crystal; symmetry; method; remark; aggregate shear modulus [GPa]; effective isotropic Young modulus Y [GPa]; isotropic Poisson ratio ν; c11 [GPa]; c12 [GPa]; c13 [GPa]; expt.
spinel Mn ferrite; -; vdW-DF2; -; 51.9; 139; 0.336; 187; 118; 118; -
galaxite (manganese aluminum oxide); -; HSE06+D3; D3 may have made this false; 84.4; 223; 0.323; 284; 174; 174; shear modulus = 88.7 GPa (single crystal, Brillouin scattering), C11 = 271.3 GPa (single crystal, Brillouin scattering), C12 = 164.8 GPa (single crystal, Brillouin scattering)
EuTiO3 (europium titanium oxide); Pm-3m; PBE; -; 99.9; 252; 0.262; 326; 102; 102; Young's modulus = 280 GPa (from the resonant ultrasound elastic moduli of Li et al.), C11 = 307.2 GPa (cubic perovskite, single crystal, 288 K, resonant ultrasound spectroscopy), C12 = 107.1 GPa (at 288 K, by resonant ultrasound spectroscopy, on a single crystal)
half-Heusler ZrCoSb; F-43m; vdW-DF-cx; -; 83.7; 211; 0.263; 291; 77.3; 77.3; Young's modulus = 207 GPa (half-Heusler, polycrystal, spark plasma sintered, PEM)